Calculated properties

HSE06 run on CdMg4O5 (C2/m) finished: calculated smallest direct gap = 4.88 eV
r2SCAN+rVV10 run on Al2Ba3Si2H4 (R-3m) finished: calculated smallest direct gap = 0.72 eV
r2SCAN run on CaTiF6 (R-3) finished: calculated smallest direct gap = 5.47 eV
HSE06 run on WPrN3 (R3c) (remark: 4f levels left out) finished: calculated smallest direct gap = 2.42 eV
r2SCAN run on zinc orthoborate (Pnnm) finished: calculated smallest direct gap = 3.41 eV
HSE06 run on Sr2TeF2 (I4/mmm) finished: calculated smallest direct gap = 3.49 eV
HSE06 run on bismuth chloride (Pnma) finished: calculated smallest direct gap = 4.46 eV
r2SCAN run on NiBaC2 (Amm2) finished: calculated smallest direct gap = 0.51 eV
HSE06 run on InPb2Br5 (I4/mcm) finished: calculated smallest direct gap = 3.32 eV
r2SCAN run on CdSrSiS4 (Ama2) finished: calculated smallest direct gap = 3.35 eV
HSE06 run on TmOF (R-3m) (remark: 4f levels left out) finished: calculated smallest direct gap = 7.03 eV
HSE06+D3 run on TlBi2O2Cl5 (C2/m) finished: calculated smallest direct gap = 3.51 eV, mass density = 6.23 g/cm³
HSE06 run on CuRaN (Cmcm) finished: calculated smallest direct gap = 0.15 eV
HSE06 run on double perovskite MgBa2TeO6 finished: calculated smallest direct gap = 4.02 eV
HSE06 run on CuNaTe (P63/mmc) finished: calculated smallest direct gap = 1.69 eV
HSE06 run on thorium oxysulfide (P4/nmm) finished: calculated smallest direct gap = 2.02 eV; vs measured: optical gap = 2.22 eV (at an unstated temperature, by optical absorption, on a single crystal)
r2SCAN run on Bi4Si9O24 (P-6) finished: calculated smallest direct gap = 4.79 eV
HSE06 run on NaBrO3 (P213) finished: calculated smallest direct gap = 6.35 eV
HSE06 run on BaAgScTe3 (Cmcm) finished: calculated smallest direct gap = 1.37 eV
HSE06 run on Bi2SrO6 (P-31m) finished: calculated smallest direct gap = 2.90 eV
HSE06 run on NaCsCO3 (C2221) finished: calculated smallest direct gap = 5.38 eV
r2SCAN+rVV10 run on wurtzite aluminum nitride finished: calculated smallest direct gap = 4.87 eV; vs measured: band gap = 6.2 eV (wurtzite, 300 K, direct)
r2SCAN run on pekovite (SrSi2B2O8) finished: calculated smallest direct gap = 6.27 eV
r2SCAN run on half-Heusler ZrNiSn (F-43m) finished: calculated smallest direct gap = 1.16 eV; vs measured: smallest direct gap = 1.0 eV (half-Heusler, single crystal, optical reflectivity with Kramers-Kronig analysis)